Q: What does DFT-PBE give for a (110) slab of tetragonal LiPN2 (space group I-42d) (9.7 Å thin film)?
A: The specific surface energy is 1.8 J m-2.

Task: estimate the DFT (LDA) result for the Sn_Si^0 defect (next to 2 Si and 2 Sn) in triclinic Sn6Ge3Si5 (space group P1) (28-atom supercell, referenced to the pure elements) (remark: doubtful: it includes the strain energy of another functional's geometry).
Answer: formation energy -0.1 eV

Task: estimate the r2SCAN+rVV10 result for a 2D sheet of monoclinic SnPtS2Se2 (space group P2/m) (3-layer).
Answer: cleavage energy E_cl 0.3 J m-2

Task: estimate the SCAN result for the Al_Si defect (next to 4 Si) in trigonal ordered Si0.5Ge0.375Sn0.125 (space group P3m1) (doped with 6.25% aluminum).
Answer: density of electronic states g(E) within roughly 0.4 eV on either side of the Fermi level 0.081 states/eV per atom

Q: What does DFT-r2SCAN give for a (11-20) slab of trigonal silicon carbide (space group P3m1) (9.3 Å thin film) (remark: doubtful: it includes the strain energy of another functional's geometry)?
A: The specific surface energy is 2.8 J m-2.
Measurements on SiC (hexagonal, P63mc) find a mean surface energy of 3 J/m².

Q: What does PBE+D3(BJ) give for Mo substituting for Nb in LuNbSe4 (space group P-6m2) (under -1% of biaxial strain in the (0001) plane, 1 in 4)?
A: The substitution energy is 0.7 eV.

Q: What does BLYP give for γ-germanium(IV) nitride?
A: The average electron effective mass is 0.33 mₑ.

Task: estimate the HSEsol result for a sheet of Bi4S3Te3 (space group Cm) (2 layers) (remark: doubtful).
Answer: conduction band minimum below the vacuum level 4.4 eV

Task: estimate the DFT (LDA) result for a (0001) slab of A-type yttrium(III) oxide (space group P-3m1) (5.9 Å thin film).
Answer: calculated VBM–CBM gap 3.9 eV
In the lab, bulk Y2O3 (Ia-3) shows a band gap of 5.6 eV (approximate value).

Q: What does revTPSS give for trigonal Ga2NP (space group P3m1)?
A: The density of electronic states g(E) within roughly 0.4 eV on either side of the Fermi level is 0.069 states/eV per atom.

Task: estimate the DFT-PBE result for alpha-cristobalite silicon dioxide (space group P41212).
Answer: calculated widest gap in the density of states around E_F 5.506 eV and calculated energy gap between occupied and unoccupied states 5.506 eV
Measurements on SiO2 (P3221) find an optical gap of 8.5 eV (the onset of absorption, not the exciton's peak, at 80 K, by optical absorption, on a single crystal).

Q: What does PET-OMAD-S (machine-learned potential) give for the Sn_Si^0 defect (site 3 of 4) in rhombohedral ordered Sn0.2Si0.8C (space group R3m) (30-atom supercell, referenced to the pure elements)?
A: The formation energy is 2.3 eV.

Q: What does DFT-PBE give for the v_S^0 defect (next to 4 Cd) in monoclinic MgCd5S3Te3 (space group Pm) (24-atom supercell, referenced to the pure elements)?
A: The formation energy is 2.6 eV.

Q: What does DFT-r2SCAN give for the Hg_Cd^0 defect (site 3 of 5) in trigonal Cd5HgS6 (space group P3m1) (36-atom supercell, referenced to the pure elements)?
A: The formation energy is 1.2 eV.

Task: estimate the DFT-PBE result for the v_Y^0 defect in rhombohedral ordered YSc0.5Al0.5N2 (space group R-3m) (32-atom simulation cell).
Answer: mean outward NN displacement Δr around the defect 0.119 Å and maximum host-atom displacement Δr_max 0.160 Å

Q: What does DFT-PBE give for monoclinic ordered Ga0.25Al0.75P0.5As0.5 (space group Pm)?
A: The calculated widest gap in the density of states around E_F is 1.489 eV and the calculated energy gap between occupied and unoccupied states is 1.489 eV.

Task: estimate the RPBE result for tetragonal ZrOSe (space group P4/nmm).
Answer: calculated widest gap in the density of states around E_F 0.651 eV and calculated energy gap between occupied and unoccupied states 0.651 eV

Q: What does PBE+D3(BJ) give for monoclinic Hf2ZrSSe5 (space group Cm) (remark: doubtful: the gap is so narrow that the bands may be inverted)?
A: The average electron effective mass is 0.43 mₑ.

Task: estimate the DFT (LDA) result for orthorhombic CoNiAs2 (space group Pnnm) (remark: doubtful: it includes the strain energy of another functional's geometry).
Answer: heat of formation -0.3 eV atom⁻¹

Q: What does DFT-PBE give for a (11-20) slab of trigonal PbCdSSe (space group P3m1) (4.1 Å thin film)?
A: The calculated VBM–CBM gap is 0.9 eV.

Task: estimate the RPBE result for the v_Y^0 defect (site 1 of 2) in monoclinic ordered YTa0.5Nb0.5O4 (space group C2) (24-atom simulation cell).
Answer: total magnetization of the cell 3 Bohr magnetons and largest local magnetic moment (spin contribution) 0.363 Bohr magnetons

Q: What does PET-MAD-S 1.6 (machine-learned potential) give for a neutral Al-on-Ga antisite (site 1 of 2) in InGa2AlSb4 (space group P1) (32-atom cell, from the pure elements)?
A: The formation energy is -0.1 eV.

Task: estimate the DFT-PBEsol result for a (11-20) slab of rhombohedral ordered In0.2Ga0.8P (space group R3m) (3.9 Å thin film).
Answer: specific surface energy 0.6 J m-2

Q: What does PBE+D3(BJ) give for the v_Pt^0 defect in trigonal platinum diarsenide (space group P-3m1) (27-atom simulation cell)?
A: The density of electronic states g(E) within roughly 0.4 eV on either side of the Fermi level is 0.381 states/eV per atom.